First-principles data

| Crystal | Symmetry | Case | Functional | Remark | Calculated band gap [eV] | observed |
|---|---|---|---|---|---|---|
| O<sub>40</sub>Pd<sub>7</sub>Se<sub>16</sub>Sr | P-1, no. 2 | - | HSE06+D3 | - | 3.02 | - |
| S<sub>2</sub>TeZn<sub>3</sub> | Cc, no. 9 | - | hybrid DFT (HSE06) | - | 2.50 | - |
| Br<sub>6</sub>ErNa<sub>3</sub> | P2<sub>1</sub>/c, no. 14 | - | hybrid DFT (HSE06) | 4f levels left out | 5.58 | - |
| Ge<sub>2</sub>STe | P2<sub>1</sub>/m, no. 11 | - | hybrid DFT (HSE06) | - | 0.69 | - |
| cadmium gallate spinel | - | start: r²SCAN | GW (G₀W₀@r²SCAN) | - | 3.82 | band gap = 3.5 eV (powder, diffuse reflectance) |
| B<sub>2</sub>GeO<sub>8</sub>Sm<sub>2</sub> | Pbcn, no. 60 | - | hybrid DFT (HSE06) | 4f levels left out | 6.66 | - |
| O<sub>6</sub>Pb<sub>3</sub>Te | C2/m, no. 12 | - | vdW-DF-cx | - | 1.72 | - |
| GeS<sub>3</sub>Si | P2<sub>1</sub>/c, no. 14 | - | r²SCAN+D4 | - | 2.42 | - |
| AgPS | Pnma, no. 62 | - | DD-RSH-CAM with spin-orbit coupling | - | 0.99 | - |
| strontium indium sulfide | Imma, no. 74 | - | DD-RSH-CAM with spin-orbit coupling | - | 1.40 | - |
| Al<sub>2</sub>Ru<sub>3</sub>Si<sub>4</sub> | Cmcm, no. 63 | - | hybrid DFT (HSE06) | - | 0.00 | - |
| aluminium sulfide | Cc, no. 9 | - | DD-r²SCANH | - | 4.40 | Al2S3 (α, P61): band gap = 4.1 eV (300 K) |